First-principles data

When Na4H2O2BrCl [Pm] is calculated with r2SCAN, the lattice parameter a is 6.130 Å, the lattice constant b is 3.698 Å, the unit-cell parameter c is 7.340 Å, the ρ is 2.527 g cm⁻³, the average nearest-neighbor distance is 1.857 Å and the cell angle beta (conventional cell) is 107.6 deg.
We ran r2SCAN on BaRh2GeP [Fmm2] and found that its lattice parameter a is 5.678 Å, its lattice constant b is 5.680 Å, its unit-cell parameter c is 12.93 Å, its ρ is 7.115 g cm⁻³, its average nearest-neighbor distance is 2.563 Å and its average nearest-neighbor distance around P (CN = 4) is 2.312 Å.
We ran r2SCAN on ZnSiN2 [R-3m] and found that its lattice parameter a is 2.821 Å, its unit-cell parameter c is 14.91 Å, its ρ is 5.889 g cm⁻³, its average nearest-neighbor distance is 1.986 Å, its minimum first-shell coordination distance d_min of Si is 1.915 Å and its longest Si–neighbour distance in the first coordination sphere is 1.915 Å.
We ran r2SCAN on CrVO4-type InVO4 and found that its lattice parameter a is 5.745 Å, its lattice constant b is 8.523 Å, its unit-cell parameter c is 6.645 Å, its ρ is 4.691 g cm⁻³ and its average nearest-neighbor distance is 1.776 Å. Measurements on it find a = 5.758, b = 8.53, c = 6.587 Å (powder X-ray diffraction, on the paper's own axes). Measurements on InVO4 (phase not stated) find a density of 4.61 g/cm³ (crystalline phase).
When Sn2Ge3SeTe4 [R3m] (-1.6% biaxial strain in the (11-20) plane) is calculated with r2SCAN+rVV10, the lattice parameter a is 4.191 Å, the unit-cell parameter c is 53.60 Å, the ρ is 6.309 g cm⁻³, the average nearest-neighbor distance is 2.848 Å, the minimum first-shell coordination distance d_min of Sn is 2.811 Å and the longest Sn–neighbour distance in the first coordination sphere is 3.223 Å.
We ran r2SCAN on HgZnSe2 [P-4m2] (P = 3 GPa) and found that its lattice parameter a is 4.093 Å, its unit-cell parameter c is 5.918 Å, its ρ is 7.100 g cm⁻³, its average nearest-neighbor distance is 2.480 Å, its minimum first-shell coordination distance d_min of Se is 2.432 Å and its longest Se–neighbour distance in the first coordination sphere is 2.626 Å.
We ran HSE06 on AuGaSe2 [P4_2/m] and found that its lattice parameter a is 6.528 Å, its unit-cell parameter c is 6.396 Å, its ρ is 5.174 g cm⁻³, its average nearest-neighbor distance is 2.430 Å, its minimum first-shell coordination distance d_min of Se is 2.425 Å and its longest Se–neighbour distance in the first coordination sphere is 2.447 Å.
We ran r2SCAN on Mg2CaBN3 [P6_3/mmc] (-1% isotropic strain within the (0001) plane) and found that its lattice parameter a is 3.803 Å, its unit-cell parameter c is 15.75 Å, its ρ is 2.383 g cm⁻³, its average nearest-neighbor distance is 1.758 Å, its minimum first-shell coordination distance d_min of Mg is 2.026 Å and its longest Mg–neighbour distance in the first coordination sphere is 2.267 Å.
When La4N2S3 [C2/c] (-1.5% [010] uniaxial strain) is calculated with r2SCAN, the lattice parameter a is 13.04 Å, the lattice constant b is 9.977 Å, the unit-cell parameter c is 6.556 Å, the ρ is 5.295 g cm⁻³, the average nearest-neighbor distance is 2.557 Å and the minimum first-shell coordination distance d_min of N is 2.351 Å.
We ran r2SCAN on Ta8Al [I4/mmm] and found that its lattice parameter a is 9.680 Å, its unit-cell parameter c is 3.426 Å, its ρ is 15.25 g cm⁻³ and its average nearest-neighbor distance is 2.839 Å.
We ran r2SCAN on IrPt4Al5 [P4/m] and found that its lattice parameter a is 7.029 Å, its unit-cell parameter c is 2.882 Å, its ρ is 12.91 g cm⁻³ and its average nearest-neighbor distance is 2.624 Å.
We ran PBEsol on SrMn2P2 [P-3m1] and found that its lattice parameter a is 3.767 Å, its unit-cell parameter c is 7.046 Å, its ρ is 4.974 g cm⁻³ and its average nearest-neighbor distance is 2.382 Å.
We ran r2SCAN on CuSbSe [Pnma] and found that its lattice parameter a is 12.35 Å, its lattice constant b is 4.127 Å, its unit-cell parameter c is 5.845 Å, its ρ is 5.893 g cm⁻³ and its average nearest-neighbor distance is 2.462 Å.
When Zr3Zn [Pmmm] is calculated with PBEsol, the lattice parameter a is 3.122 Å, the lattice constant b is 3.838 Å, the unit-cell parameter c is 6.614 Å, the ρ is 7.103 g cm⁻³ and the average nearest-neighbor distance is 2.946 Å.
We ran PBEsol on YPtAl [P-62m] (remark: doubtful) and found that its lattice parameter a is 6.992 Å and its unit-cell parameter c is 4.086 Å.
We ran r2SCAN on Al4P2AsSb [R3m] (+1.5% isotropic strain within the (0001) plane) and found that its lattice parameter a is 4.086 Å, its unit-cell parameter c is 39.32 Å, its ρ is 3.212 g cm⁻³, its average nearest-neighbor distance is 2.431 Å, its minimum first-shell coordination distance d_min of Sb is 2.583 Å and its longest Sb–neighbour distance in the first coordination sphere is 2.659 Å.
We ran r2SCAN on TaCoRh [C2/m] (-1% isotropic strain within the (001) plane) and found that its lattice parameter a is 8.137 Å, its lattice constant b is 3.825 Å, its unit-cell parameter c is 5.378 Å, its ρ is 13.95 g cm⁻³, its average nearest-neighbor distance is 2.555 Å and its minimum first-shell coordination distance d_min of Rh is 2.622 Å.
When vacancy-ordered double perovskite Rb2PtCl6 [Fm-3m] is calculated with HSE06, the lattice parameter a is 10.14 Å, the ρ is 3.687 g cm⁻³ and the average nearest-neighbor distance is 2.602 Å. In the lab, Rb2PtCl6 (Fm-3m) shows a = 9.9 Å (K2PtCl6 type (J1_1)) and a density of 3.86 g/cm³.
We ran PBEsol on CsRbHOCl [P1] and found that its lattice parameter a is 4.427 Å, its lattice constant b is 4.435 Å, its unit-cell parameter c is 6.874 Å, its ρ is 3.421 g cm⁻³ and its average nearest-neighbor distance is 2.064 Å.
When AgCu2I4 [P-42m] (+1.2% biaxial strain in the (001) plane) is calculated with r2SCAN, the lattice parameter a is 6.059 Å, the unit-cell parameter c is 6.249 Å, the ρ is 5.376 g cm⁻³, the average nearest-neighbor distance is 2.627 Å, the minimum first-shell coordination distance d_min of Ag is 2.794 Å and the longest Ag–neighbour distance in the first coordination sphere is 2.794 Å.
When YNi4Ge [Cmmm] is calculated with r2SCAN, the lattice parameter a is 5.002 Å, the lattice constant b is 8.302 Å, the unit-cell parameter c is 3.966 Å, the ρ is 7.992 g cm⁻³, the average nearest-neighbor distance is 2.477 Å and the average nearest-neighbor distance around Y (CN = 18) is 3.044 Å.
When RhO2F6 [P-1] is calculated with rVV10, the lattice parameter a is 4.865 Å, the lattice constant b is 5.046 Å, the unit-cell parameter c is 5.108 Å, the ρ is 3.417 g cm⁻³, the average nearest-neighbor distance is 1.725 Å and the minimum first-shell coordination distance d_min of Rh is 1.875 Å.
When GeSi5 [I-4m2] is calculated with r2SCAN, the lattice parameter a is 3.872 Å, the unit-cell parameter c is 16.41 Å, the ρ is 2.877 g cm⁻³, the average nearest-neighbor distance is 2.364 Å, the minimum first-shell coordination distance d_min of Ge is 2.390 Å and the longest Ge–neighbour distance in the first coordination sphere is 2.390 Å.
We ran HSE06 on ZrSi2C3 [Imm2] and found that its lattice parameter a is 3.207 Å, its unit-cell parameter c is 4.556 Å, its ρ is 4.206 g cm⁻³, its average nearest-neighbor distance is 1.927 Å and its average nearest-neighbor distance around Zr (CN = 4) is 2.180 Å.